Calculations on chalcopyrite copper gallium sulfide (+2.4% biaxial strain in the (100) plane) with PBEsol yield an energy relative to the unstrained cell of 6.375 meV/atom and a mean in-plane stress, positive in tension of 2.309 GPa. With PBE0@PBE, we obtain for an ultrathin sheet of Sb3GaSe4Te2 a calculated band gap of 1.47 eV. Calculations on ordered AlAs0.4Sb0.6 [I-4m2] (+1.5% biaxial strain in the (001) plane, other dimensions held) with PBEsol (remark: without LO-TO splitting) yield a top optical phonon of 340 cm⁻¹. Calculations on TmAg2B2C [I4/mmm] with SevenNet-l3i5 (machine-learned potential) yield a lowest optical phonon at the zone centre (negative if imaginary) of -33.93 cm⁻¹. With PBEsol, we obtain for PtAu [P4/mmm] (-1% biaxial strain in the (110) plane) a density of states within about 0.2 eV of the Fermi level of 0.844 states/eV per atom, a mean Fermi velocity of 4.835 10⁵ m/s, an energy relative to the unstrained cell of 1.257 meV/atom and a mean in-plane stress, positive in tension of -1.335 GPa. With PBEsol, we obtain for MgLu2TiO6 [P4/mmm] an energy of formation of -2.96 eV per atom. Calculations on Ba2TiPbO6 [Fm-3m] with LAK yield an energy of formation of -2.69 eV per atom. Calculations on Zr3VC4 [Pm-3m] (+1% biaxial strain in the (110) plane) with r²SCAN yield a volume of 12.3 Å³ per atom. Calculations on Pb6SSe3Te2 [Pm] (+3% uniaxial strain along [001]) with GFN1-xTB (tight binding) yield a volume of 27.0 Å³ per atom. With PBE+D3(BJ), we obtain for 2H-SiC [P63mc] (started as wurtzite) (remark: doubtful: it includes the strain energy of another functional's geometry) an energy of formation of -0.29 eV per atom. Experiment gives SiC (phase not stated) a formation enthalpy of -65.3 kJ/mol, or -0.338 eV/atom (298 K). Calculations on KNaPdH4 [I-4m2] with PET-OMAD-S (machine-learned potential) yield a volume of 15.7 Å³ per atom. Calculations on tetragonal Nb5Ge3 (-1% biaxial strain in the (001) plane) with PBE yield a density of states within about 0.4 eV of the Fermi level of 0.439 states/eV per atom, an energy relative to the unstrained cell of 3.769 meV/atom and a mean in-plane stress, positive in tension of -3.554 GPa. Calculations on AgNO3 [R-3c] with HSE06@PBE yield a calculated band gap of 3.46 eV. Calculations on SiO2 [P6222] (-2% biaxial strain in the (10-10) plane) with SCAN yield a calculated smallest direct gap of 6.484 eV. As measured, unstrained SiO2 (P42/mnm) has an optical gap of 8.75 eV (single crystal, 290 K, optical absorption threshold). With optB86b-vdW, we obtain for Heusler Ni2MnIn (-0.8% biaxial strain in the (001) plane) a net moment of 1.05 μB per atom. Experiment gives unstrained Ni2MnIn (Fm-3m) a saturation moment per atom of 1.143 μB (low-temperature magnetization). With r²SCAN, we obtain for Nd2MnO4 [Fmmm] a density of states within about 0.4 eV of the Fermi level of 0.470 states/eV per atom and a largest spin moment on one atom of 3.134 μB. Calculations on Cu2GeO2 [C2/c] with PBE yield a mean electron mass of 0.48 electron masses. Calculations on CsAuBr2Cl [Cm] (-1% biaxial strain in the (100) plane) with PBEsol yield a lattice constant a of 10.73 Å, a lattice constant b of 10.63 Å, a lattice constant c of 7.622 Å, a density of 5.531 g/cm³, a mean distance to the nearest neighbour of 2.681 Å and a shortest distance from Cs to its first shell of neighbours of 3.728 Å. With MACE-MPA-0 (machine-learned potential), we obtain for HfZr2TiO8 [I-42m] (remark: without LO-TO splitting) a top optical phonon of 720 cm⁻¹. Calculations on Hf2TiNbN4 [R3m] (+2% biaxial strain in the (0001) plane) with r²SCAN yield a density of states within about 0.2 eV of the Fermi level of 0.392 states/eV per atom and a mean in-plane stress, positive in tension of 8.072 GPa. With PBEsol, we obtain for BAlN2 [P-4m2] (remark: doubtful) a hole mass (harmonic mean over directions) of 0.716 m_e. Calculations on V2NbMo2C5 [I4/mmm] with PET-MAD-S 1.6 (machine-learned potential) yield a volume of 10.1 Å³ per atom. Calculations on ZnSc2S2Se2 [Cmm2] with LDA (remark: without LO-TO splitting) yield a top optical phonon of 364 cm⁻¹. With PBE, we obtain for an ultrathin sheet of tin diselenide (-1.2% biaxial strain in its plane) an ionization potential of 5.93 eV.